Computed values

AgH2N (P-421m) / LDA / calculated band-gap energy: 0.00 eV
SnGeO4 (I41md) / HSE / calculated band-gap energy: 3.08 eV
Fr2PbCl4 (I4/mmm) / HISS (remark: without LO-TO splitting) / highest optical phonon frequency at Γ: 194 cm⁻¹
HfZrGe (P4/nmm) / GGA-PBEsol / E_form: -0.68 eV/atom
ordered W0.5Mo1.5Ta0.5Nb0.5 (Cmm2) / PET-MAD-S 1.6 (machine-learned potential) / G_VRH: 80.95 GPa / modulus of elasticity (Hill average): 210.2 GPa / ν (Hill average): 0.298 / longitudinal acoustic velocity (polycrystalline average): 4.742 km s⁻¹ / isotropic aggregate V_S: 2.542 km s⁻¹ / elastic Debye temperature θ_D: 332.2 K
ordered Rb0.5K0.5ZnAs (P-3m1) / HSE / E_form: -0.54 eV/atom
ordered AlP0.25As0.75 (P-4m2) / GGA-PBEsol / static relative permittivity: 11.3
GaO (Imm2) / LDA / calculated direct band gap: 1.420 eV
Ba2ZnSeO6 (Fm-3m) / GGA-PBEsol / G_VRH: 57.49 GPa / modulus of elasticity (Hill average): 150.5 GPa / elastic modulus C11: 166.8 GPa / elastic modulus C12: 113.6 GPa / elastic modulus C44: 95.75 GPa / ν (Hill average): 0.309
CsKS2 (Imm2) / LDA / CBM effective mass: 0.69 m_e
ordered Ba0.25Ca0.75Al2 (P3m1) / SCAN / N(E) within ~0.4 eV of E_F: 0.444 states/eV per atom
cubic Hf3N4 (I-43d), -3% uniaxial strain along [110] / r²SCAN / average volume per atom: 10.7 Å3/atom [experiment: unstrained Hf3N4 (I-43d): volume 10.75 Å³/atom (diffraction)]
ordered KLi2As0.5Sb0.5 (Pmm2) / BLYP / CBM effective mass: 0.23 m_e
delta-AuSn (P63/mmc), +0.5% uniaxial strain along [0001] / MS2 / average volume per atom: 22.4 Å3/atom [experiment: unstrained AuSn (P63/mmc): volume 22.35 Å³/atom (diffraction)]
TaMo2CN2 (Cm) / r2SCAN+SOC / N(E) within ~0.2 eV of E_F: 0.287 states/eV per atom
FrNa2I2Br (Cm) / r²SCAN / lowest optical phonon frequency at Γ (imaginary shown as negative): 24.04 cm⁻¹ / relative permittivity ε_r (electronic contribution, averaged over directions): 2.981 / static refractive index n(0) averaged over directions: 1.726
Pb6CdTe7 (I4/mmm) / GGA-PBEsol / average volume per atom: 32.6 Å3/atom
Al4N3As (Pmm2) / r²SCAN / E_form: -1.09 eV/atom
Ti2Fe3S4 (Cm) / r²SCAN (remark: doubtful) / N(E) within ~0.4 eV of E_F: 0.427 states/eV per atom / near-E_F spin polarization: -46.72 % / max. Γ phonon freq. (computed cell): 377.3 cm⁻¹ / maximum local spin moment: 2.982 μ_B
RhAsSe (Pmn21) / MACE-MPA-0+D3(BJ) (machine-learned potential) / max. Γ phonon freq. (computed cell): 263.9 cm⁻¹
pyrite-type SiN2, +1.2% biaxial strain parallel to (001) / GGA-PBEsol / lowest optical phonon frequency at Γ (imaginary shown as negative): 391.7 cm⁻¹ / relative permittivity ε_r (electronic contribution, averaged over directions): 5.648 / static refractive index n(0) averaged over directions: 2.377
ordered Sc0.25In0.25Ga0.5N (I-4) / r²SCAN / lowest optical phonon frequency at Γ (imaginary shown as negative): 163.0 cm⁻¹ / relative permittivity ε_r (electronic contribution, averaged over directions): 6.116 / static refractive index n(0) averaged over directions: 2.473 / extraordinary minus ordinary refractive index: -0.037
GdPd2In (Fm-3m), +2% biaxial strain in the (001) plane / HSE / calculated band-gap energy: 0.00 eV
ordered Mg0.5Cd2.5Ir2Ag (I4/mmm) / SevenNet-0 (machine-learned potential) (remark: doubtful: it relaxed to a cell whose proportions differ from the given one's by over 8%) / E_form: 0.08 eV/atom
CrCu3 (Fm-3m) / LDA (remark: not the ground state) / N(E) within ~0.2 eV of E_F: 0.780 states/eV per atom / Fermi velocity averaged over the Fermi surface: 3.083 10⁵ m/s / near-E_F spin polarization: 17.44 % / maximum local spin moment: 2.796 μ_B
Hf2Ti3Ir (R-3m) / GGA-PBEsol / N(E) within ~0.2 eV of E_F: 1.209 states/eV per atom / G_VRH: 58.58 GPa / modulus of elasticity (Hill average): 155.7 GPa / elastic modulus C11: 220.1 GPa / elastic modulus C12: 100.9 GPa / elastic modulus C13: 116.3 GPa
GeS2 (germanium disulphide) (P3121), -1.5% biaxial strain parallel to (0001) / CHGNet 0.3.0 (machine-learned potential) / average volume per atom: 22.8 Å3/atom [experiment: unstrained GeS2 (I-42d): volume 22.88 Å³/atom (diffraction)]
VTe2 (vanadium(IV) telluride) (P-3m1), sheared by +2.4% between the [1-100] and [0001] axes / LDA (remark: doubtful) / energy difference ΔE with respect to the unstrained lattice: 0.899 meV atom⁻¹ / tangential stress: 0.562 GPa
SrCoS2O8 (C2/m) / MGGAC / magnetic moment per atom: 0.25 μB/atom
TiCu3 (Pm-3m) / optB88-vdW / average volume per atom: 13.5 Å3/atom
monoclinic hafnium(IV) oxide (P21/c), sheared by +2.25% between the [001] and [010] axes / r²SCAN / calculated band-gap energy: 4.60 eV [experiment: unstrained HfO2 (monoclinic, P21/c): band gap 5.7 eV]
WSi (P4/nmm), uniaxial strain ε = +2% along [100] / LDA (remark: without LO-TO splitting) / highest optical phonon frequency at Γ: 386 cm⁻¹